Simulation summary

When Cs4Au2PSb (space group Amm2) is calculated with r²SCAN+D3(BJ)-ATM, the calculated band gap E_g is 1.19 eV.

When KNa₃Cu₂As₂ (space group Pm) is calculated with DFT (r2SCAN) (remark: doubtful), the hole effective mass m_h* harmonically averaged over directions is 1.063 m0.

When Hg₃Se₂Te (space group P3m1) is calculated with Stillinger-Weber (force field), the cell volume per atom is 29.9 A^3/atom.

When CdHgZn5Se7 (space group R3m) is calculated with DFT-PBEsol, the E_form is -0.57 eV/atom.

We ran hybrid DFT (HSE06) on FrFeF₆ (space group R3̄m) and found that its cell volume per atom is 19.1 A^3/atom.

When MnZn3Se4 (space group P-42m) is calculated with DFT (r2SCAN), the net spin moment is 0.00 μB per atom.

We ran HLE17 on CrGaNbVO₈ (space group Cm) and found that its maximum atom-resolved spin moment is 2.998 μB.

We ran hybrid DFT (HSE06) on InAl5As3Sb3 (space group P3m1) and found that its calculated direct gap E_g,dir is 1.064 eV.

We ran vdW-DF3-opt1 on CaMgSc4In6 (space group C2/m) and found that its cell volume per atom is 22.6 A^3/atom.

We ran DFT (LDA) on Ta₃RuV₂N₆ (space group P6̄) and found that its E_form is -1.06 eV/atom.

We ran DFT (r2SCAN) on CaP₄ (space group P2₁/c) and found that its cell volume per atom is 23.1 A^3/atom.

We ran MACE-MPA-0 (machine-learned potential) on Hg2MgZn3S6 (space group Cm) and found that its B_0 is 59 GPa.

We ran DFT (r2SCAN) on Zn₆TaV₃O₁₆ (space group Cm) (remark: doubtful) and found that its electron effective mass is 4.12 m0.

We ran DFT-PBEsol on CuAu-ordered Ga₀.₅Al₀.₅N (+1.12% shear deformation between [100] and [001]) and found that its E(ε) − E(0) is 0.692 meV per atom and its shear stress is 1.814 GPa.

We ran DFT-PBEsol on ordered InP₀.₆As₀.₄ (space group Imm2) and found that its B_0 is 62 GPa.

When ordered Ga₀.₈Al₀.₂As (space group R3m) is calculated with DFT-PBEsol, the isotropic aggregate V_P is 5.039 km s⁻¹, the isotropic aggregate V_S is 2.920 km s⁻¹ and the Debye temperature (elastic) is 340.7 K.

When RhZnCu₄ (space group F4̄3m) (lattice parameters set to RhAuCu₄ values) is calculated with HISS, the calculated band gap E_g is 0.00 eV.

We ran HSE06+D3(BJ) on ZrV₂S₃Se₃ (space group P3m1) and found that its calculated band gap E_g is 0.00 eV.

We ran rev-vdW-DF2 on ordered MoS₁.₅Se₀.₅ (space group Pm) and found that its cell volume per atom is 19.1 A^3/atom.

We ran hybrid DFT (HSE06) on Zn3Pb2SiP6 (space group C2) and found that its calculated band gap E_g is 0.65 eV.

We ran PET-OMAD-S (machine-learned potential) on BiInSe₂ (space group R3̄m) and found that its c44 is 29.05 GPa, its ν_H is 0.333, its isotropic aggregate V_P is 2.926 km s⁻¹, its isotropic aggregate V_S is 1.463 km s⁻¹ and its Debye temperature (elastic) is 162.1 K.

We ran HISS on WAgNi₄ (space group F4̄3m) and found that its cell volume per atom is 11.9 A^3/atom.

When La2YCu3O6 (space group C2/m) is calculated with SevenNet-0+D3(BJ) (machine-learned potential), the cell volume per atom is 17.1 A^3/atom.

In experiments on PdSn2 (I41/acd), the volume is 21.37 Å³/atom (diffraction). We ran DFT (LDA) on PdSn₂ (space group Fm3̄m) and found that its cell volume per atom is 21.8 A^3/atom.